Calculated properties

| compound | symmetry | system | lab value | theory | atomic volume [A^3/atom] |
|---|---|---|---|---|---|
| Li2CaPH | #63 | - | - | r2SCAN | 14.9 |
| MnV2Mo | #71 | - | - | PBEsol | 12.8 |
| Ag2CuNiIn4 | #187 | 1:1 superlattice | - | r2SCAN | 18.8 |
| MoCr5AlGa | #115 | 2:2 superlattice | - | r2SCAN | 12.4 |
| SrCo2Ga | #59 | - | - | MACE-MPA-0 (machine-learned potential) | 20.3 |
| Co2ZrGe2 | #139 | - | - | r2SCAN | 14.4 |
| Li4SiGeTe6 | #25 | 1:1 superlattice | - | PET-OMAD-S+D3(BJ) (machine-learned potential) | 27.4 |
| FrKAu2Te2 | #164 | - | - | MS-B86bl | 35.8 |
| MoWFe2Pt4 | P4/mmm | 1 + 1 superlattice | - | r2SCAN | 14.6 |
| TiWCoCu | #6 | - | - | PBEsol | 13.2 |
| SnAu | P6/mmm | 3 + 3 superlattice | SnAu (P63/mmc): volume 22.35 Å³/atom (diffraction) | r2SCAN | 23.1 |
| MgAlGaSe4 | #16 | 1:1 superlattice | - | PBEsol | 24.9 |
| Mo3Cd | Pm-3n | - | - | PET-OMat-S (machine-learned potential) | 16.6 |
| WV4Al | #216 | - | - | r2SCAN | 14.0 |
| MnVFeSi | Pmm2 | 4 + 4 superlattice | - | SevenNet-0 (machine-learned potential) | 11.4 |
| MgZnC | P4/nmm | 1 + 1 superlattice | - | HSE06 | 12.2 |